Computed values

Calculations on ScInAlN$_{3}$ (P3m1, No. 156) with PET-MAD-S 1.6 (machine-learned potential) yield an atomic volume of 10.7 Å³/atom. With PBEsol, we obtain for IrCu$_{2}$ (I4/mmm, No. 139) an intrinsic resistivity at 300 K of 10.7 μΩ·cm. With TPSS, we obtain for zinc selenide (ZnSe) (P6$_{3}$/mmc, No. 194) (remark: doubtful) a density of states within about 0.2 eV of the Fermi energy of 0.063 states/eV per atom. With PET-OMat-S+D3(BJ) (machine-learned potential), we obtain for HfSiC$_{2}$ (P$\bar{4}$m2, No. 115) (-1% uniaxial strain along [100]) a total energy per atom referenced to zero strain of 1.009 meV per atom and a stress along the uniaxial loading direction (positive for tension) of -2.615 GPa. With LDA, we obtain for IrRhPt$_{2}$ (P3m1, No. 156) (on the lattice of IrRhAl2) a calculated energy gap of 0.00 eV. With r2SCAN, we obtain for BaAlSi (P$\bar{6}$m2, No. 187) (on the lattice of BaAlGe) a direction-averaged resistivity scaling figure of merit (ρ$_{0λ}$) of 22.97 10⁻¹⁶ Ω m², a ρλ perpendicular to the c-axis of 18.34 10⁻¹⁶ Ω m², a ρ$_{0}$ × λ (∥ c) of 46.34 10⁻¹⁶ Ω m², a Poisson's ratio (Voigt–Reuss–Hill average) of 0.178, a v$_{L}$ (polycrystal) of 5.128 km/s and a polycrystalline transverse sound velocity of 3.211 km/s. Calculations on Cd$_{2}$MgS$_{3}$ (P3m1, No. 156) with HSE06@PBE yield a calculated energy gap of 2.55 eV. With PBEsol, we obtain for Hf2Pd (I4/mmm) (+0.5% biaxial strain in the (001) plane) a ρλ perpendicular to the c-axis of 12.11 10⁻¹⁶ Ω m², a ρ$_{0}$ × λ (∥ c) of 12.59 10⁻¹⁶ Ω m², a total energy per atom referenced to zero strain of 0.482 meV per atom and an average in-plane stress (tensile positive) of 0.900 GPa. With PBEsol, we obtain for barium antimonate (BaSb$_{2}$O$_{6}$) (P$\bar{3}$1m, No. 162) a wavenumber of the lowest-lying optical phonon at the Brillouin zone centre (negative if imaginary) of 90.95 cm⁻¹, an average lattice thermal conductivity at 300 K of 7.562 W m⁻¹ K⁻¹, an in-plane (⊥ c) lattice thermal conductivity at 300 K of 9.448 W m⁻¹ K⁻¹, a κ$_{ph}$ ∥ c at 300 K of 3.789 W m⁻¹ K⁻¹ and a mean κ$_{lat}$ of the monoisotopic crystal at T = 300 K of 7.611 W m⁻¹ K⁻¹. Calculations on hcp rhenium with EAM (force field) (remark: without LO-TO splitting) yield a highest optical phonon frequency at Γ of 249 cm⁻¹. Calculations on rock-salt barium telluride (Fm$\bar{3}$m, No. 225) (+1.5% uniaxial strain along [110], other dimensions held) with PBEsol yield a mean nearest-neighbour distance of 3.474 Å, a minimum first-shell distance around Ba of 3.474 Å and a distance from Ba to its farthest first-shell neighbor of 3.501 Å. With PBE, we obtain for YScAl$_{2}$N$_{4}$ (R$\bar{3}$m, No. 166) an electron effective mass m* of 0.33 m₀. Calculations on TiCu2Pt (Fm-3m) with LDA yield an atomic volume of 12.9 Å³/atom. With Stillinger-Weber (force field), we obtain for CdHgS$_{2}$ (R3m, No. 160) an atomic volume of 25.0 Å³/atom. Calculations on NiAs-type palladium antimonide with r2SCAN yield a Debye characteristic temperature from elastic data of 238.2 K. Calculations on Au2S (Pn-3m) (+1% biaxial strain in the (001) plane) with PW91 yield an atomic volume of 25.7 Å³/atom. When unstrained Au2S (Pn-3m) is measured, the volume is 21.09 Å³/atom (diffraction).